PBEsol predicts that the In_{Si} defect (site 1 of 4) in ordered W0.75Mo0.25Si2 (space group P2/m) (12.5% In doping) has a near-Fermi-level density of states (DOS, window half-width ≈ 0.4 eV) of 0.244 states/eV per atom.
PBEsol gives the (11-20) surface of InGaNAs (space group P3m1) (3.8 Å slab) an electron affinity of 3.61 eV.
PBE predicts that body-centered tetragonal zinc monoxide has a cell parameter a of 5.623 Å and a length of lattice vector c of 3.287 Å.
RPBE gives sodium lanthanum oxide (NaLaO2) (space group I4_1/amd) an incompressibility of 78 GPa.
PBE gives the (111) surface of Ag (space group Fm-3m) (4.7 Å film) (remark: doubtful: it includes the strain energy of another functional's geometry) a γ_surf of 0.73 J/m². Experiment gives Ag (Fm-3m) a mean surface energy of 1.14 J/m² (crystal-vapour).
PBE+D3 gives the B_{C} defect in wurtzite carborundum (1/18 substitution) (remark: doubtful: it includes the strain energy of another functional's geometry) a substitution energy of 2.16 eV.
PBEsol gives the (100) surface of cerium rhodium phosphide CeRh2P2 (space group P4/nmm) (8.2 Å slab) a theoretical VBM–CBM gap of 0.00 eV.
PBE+D3 gives the sodium copper iodide Na3CuI4 (space group P-43m) a formation energy from the elements of -1.11 eV atom⁻¹.
r2SCAN gives Zr3CN2 (space group Immm) (remark: doubtful: it includes the strain energy of another functional's geometry) a formation energy from the elements of -1.73 eV atom⁻¹.
PBEsol predicts that the (010) surface of ordered Sn0.5Ge0.5O2 (space group Cmmm) (9.8 Å slab) has an electron affinity of 6.25 eV.
r2SCAN gives the (001) surface of MoAl12 (space group Im-3) (3.8 Å film) (remark: doubtful: it includes the strain energy of another functional's geometry) a γ_surf of 1.32 J/m².
PBE gives ordered CdSe0.5S0.5 (space group P4/mmm) a polycrystalline shear modulus in the Voigt-Reuss-Hill approximation of 30.85 GPa, a Young's modulus (Voigt–Reuss–Hill average) of 80.16 GPa, a ΔE_mix vs. Fm-3m CdS and Fm-3m CdSe of 15.24 meV atom⁻¹, an isotropic Poisson ratio (VRH) of 0.299, a speed of sound (longitudinal, polycrystalline) of 4.146 km/s and a polycrystalline transverse sound velocity of 2.220 km/s.
PBE0@PBE gives a (110)-oriented film of gallium(III) antimonide (GaSb) (thickness ≈ 11 Å, As substituted for the outermost Sb) an ionization potential of 5.27 eV.
HSE06@PBE gives the Ge_{Bi} defect in matlockite-type bismuth(III) oxyiodide (1/8 substitution) (remark: doubtful) a theoretical largest energy gap near the Fermi level of 0.986 eV. Measurements on undoped BiOI (P4/nmm) find a band gap of 1.89 eV (298 K, indirect, optical absorption).
r2SCAN gives the P_{Si} defect (site 4 of 4) in ordered Si0.5Sn0.5 (space group P1) (1/16 substitution) (remark: doubtful) a near-Fermi-level density of states (DOS, window half-width ≈ 0.4 eV) of 0.138 states/eV per atom.
PBE gives the (100) surface of barium manganese cobalt arsenide BaMnCoAs2 (space group I-4m2) (4.0 Å slab) a γ_surf of 0.81 J/m².
PBE gives the Sb_{Ti} defect in TiSnS2Se2 (space group P3m1) (1/4 substitution) (remark: doubtful: it includes the strain energy of another functional's geometry) a substitution energy of 3.21 eV.
rev-vdW-DF2 predicts that the Vac_{Mo} (q = 0) defect in ordered W0.5Mo0.5STe (space group P-6m2) (vs. pure elements, 24 atoms/cell) has a formation energy of 2.53 eV.
PBE predicts that the (010) surface of ordered Sc0.5In0.25Al0.25N (space group C2/m) (7.9 Å slab) has a γ_surf of 2.05 J/m².
rev-vdW-DF2 gives a sheet of MoSeTe (space group P3m1) (2 layers) (remark: doubtful) an ionization potential of 5.73 eV.
LDA predicts that the (110) surface of rock-salt lanthanum monoselenide (space group Fm-3m) (12.7 Å slab) has a near-Fermi-level density of states (DOS, window half-width ≈ 0.2 eV) of 0.531 states/eV per atom.
PBEsol gives the (100) surface of HgZn2S2Se (space group Imm2) (5.9 Å slab) a γ_surf of 0.40 J/m².
revPBE+D3 gives an ultrathin sheet of ordered Sb2Se2.5S0.5 (space group Pmn2_1) (2L) a theoretical VBM–CBM gap of 0.87 eV.
HSEsol predicts that Ga2PAs (space group P3m1) has a theoretical largest energy gap near the Fermi level of 1.737 eV and a theoretical energy separation between the highest filled and lowest empty states of 1.737 eV. As measured, Ga2PAs (alloy, F-43m) has a band gap of 2.0 eV (300 K).